formula, symmetry, case, method, remark, result, lab value
BaCuTeF, P4/nmm, -, HSEsol, -, calculated least direct gap 1.85 eV, "band gap 2.3 eV (298 K, bulk sample)"
Rb3Ta2AsS11, Cc, -, r2SCAN+D3, -, lattice constant a 14.497 Å; lattice constant b 12.803 Å; lattice constant c 9.606 Å; cell angle β 99.42 degrees, -
cotunnite (PbCl2), -, -, HSE06+D3, -, calculated least direct gap 4.98 eV, "band gap 4.86 eV (orthorhombic, 5 K, from n=1 and n=2 excitons, assumed hydrogenic, exciton series)"
B4C, "Cm, no. 8", -, optB86b-vdW, -, bulk modulus 238 GPa, "B4C (R-3m): bulk modulus 240 GPa (ceramic, 298 K, sample density 2514 kg/m3, ultrasonic)"
Co3S4, Fd-3m, -, MS2, -, spin moment of Co 2.14 μB, -
Ti3AlC2, "P6_3/mmc, no. 194", -, r2SCAN-L, -, lattice constant a 3.069 Å; lattice constant c 18.578 Å, a = 3.08 Å (powder XRD)
Cs2In2(Te4O10)(TeO3)2, P-1, -, "HSE06, corrected for spin-orbit coupling", -, formation energy -1.24 eV per atom, -
layered LiVO2, R-3m, -, DFT (LDA), -, formation energy -2.57 eV per atom, -
Co2Si, Pnma, -, r2SCAN+D4, -, lattice constant a 4.833 Å; lattice constant b 3.695 Å; lattice constant c 6.946 Å, "a = 4.906, b = 3.729, c = 7.09 Å (powder, Guinier X-ray diffraction, on the paper's own axes)"
FeSi-type CrSi, -, -, DFT-r2SCAN, -, volume 12.3 Å³ per atom, volume 12.33 Å³/atom (diffraction)
RuIn3, P42/mnm, -, DFT-r2SCAN, -, volume 22.5 Å³ per atom, -
MnGeAs2, I-42d, -, revPBE, -, lattice constant a 5.875 Å; lattice constant c 11.256 Å, -
Na2Ti2Sb2O, "I4/mmm, no. 139", -, BLYP, -, lattice constant a 4.212 Å; lattice constant c 16.999 Å, "a = 4.153, c = 16.56 Å (diffraction)"
alpha-GeSe, Pnma, on the r2SCAN+rVV10 structure, DFT-PBEsol, on the structure from r²SCAN+rVV10, electronic permittivity 15.2, -
Ba5Nb4O15, "P-3m1, no. 164", r2SCAN-optimized structure, LAK, -, calculated band gap 3.35 eV, "optical gap 3.91 eV (at an unstated temperature, from the onset of diffuse reflectance, on a powder)"
cubic BaF2, -, -, rVV10, -, isotropic shear modulus 24.6 GPa; isotropic Young's modulus 65.0 GPa; isotropic Poisson's ratio 0.324; elastic constant C11 93.1 GPa; elastic constant C12 45.6 GPa; elastic constant C13 45.6 GPa, "shear modulus 25.5 GPa, Young's modulus 65.8 GPa, Poisson's ratio 0.31 (fluorite), C11 90.7 GPa (frankdicksonite, single crystal, 298 K), C12 41.57 GPa (single crystal, 298 K)"